spinel LiTi2O4 in Fd-3m, No. 227
functional: LAK
net magnetization: 0.10 Bohr magnetons per atom

KOs2O6 in Fd-3m
functional: r²SCAN+D4
remark: in its own antiferromagnetic order
net magnetization: 0.00 Bohr magnetons per atom

GdRu2 in P6_3/mmc, No. 194
functional: rev-vdW-DF2
net magnetization: 2.28 Bohr magnetons per atom
measured: saturation moment per atom 2.12 μB (C14)

Fe7C3 in Pnma, No. 62
functional: r²SCAN+D3
net magnetization: 1.49 Bohr magnetons per atom

CdCl2-type CoCl2 in R-3m
functional: revPBE
remark: it relaxed far from the starting structure
net magnetization: 1.00 Bohr magnetons per atom

MoI2 in Cmce, No. 64
functional: revPBE+D3
net magnetization: 0.00 Bohr magnetons per atom

Gd-211 (BaGd2CuO5)
functional: HSE06 hybrid DFT
remark: in its own antiferromagnetic order
net magnetization: 0.00 Bohr magnetons per atom

K3GdF6 in P2_1/c, No. 14
functional: vdW-DF2
net magnetization: 0.70 Bohr magnetons per atom

filled skutterudite LaFe4Sb12
functional: vdW-DF3-opt2
net magnetization: 0.06 Bohr magnetons per atom

FeAl in Pm-3m, No. 221
functional: BLYP
net magnetization: 0.33 Bohr magnetons per atom

orthorhombic FeSi2
functional: OFR2
net magnetization: 0.00 Bohr magnetons per atom

Co2FeGa in Fm-3m, No. 225
functional: r²SCAN0
net magnetization: 1.75 Bohr magnetons per atom
measured: saturation moment per atom 1.29 μB

C15 HfMo2
functional: r²SCANh
net magnetization: 0.00 Bohr magnetons per atom

AlB2-type CrB2
functional: SCAN
remark: in its own antiferromagnetic order
net magnetization: 0.00 Bohr magnetons per atom

A15 Nb3Sn
functional: HSE06 hybrid DFT
net magnetization: 0.25 Bohr magnetons per atom

hexagonal close-packed Y
functional: vdW-DF2
net magnetization: 0.00 Bohr magnetons per atom

rutile IrO2
functional: LAK
remark: in its own antiferromagnetic order
net magnetization: 0.00 Bohr magnetons per atom

C14 Laves phase NbFe2 in P63/mmc
functional: BLYP
net magnetization: 0.33 Bohr magnetons per atom

tetragonal Heusler Rh2FeSn
functional: vdW-DF3-opt2
net magnetization: 0.96 Bohr magnetons per atom
measured: saturation moment per atom 0.76 μB (tetragonally distorted Heusler, from low-field study)

hexagonal Mn3Ge
functional: r2SCAN meta-GGA
net magnetization: 0.66 Bohr magnetons per atom
measured: Mn3Ge (D0_22, I4/mmm): saturation moment per atom 0.23 μB (298 K, composition Mn3.4Ge)

tetragonal U3Si
functional: vdW-DF-cx
net magnetization: 0.00 Bohr magnetons per atom

1T-VCl2
functional: PBE+U
remark: in its own antiferromagnetic order
net magnetization: 0.00 Bohr magnetons per atom

GdSi in Pnma, No. 62
functional: rVV10
remark: in its own antiferromagnetic order
net magnetization: 0.00 Bohr magnetons per atom
measured: saturation moment per atom 3.65 μB (single crystal, in a saturating field, 4.2 K, pulsed-field magnetization up to 40 T)

L21 Pd2TiIn
functional: LAK
net magnetization: 0.00 Bohr magnetons per atom